Simulation summary

1. orthorhombic Rh2MgSm2 [Immm, No. 71]: the Hubbard-I limit (on PBEsol, with multiplets scaled to measurement) position of the empty 4f level relative to EF 1.20 eV, lanthanide valence in the Hubbard-I approximation 3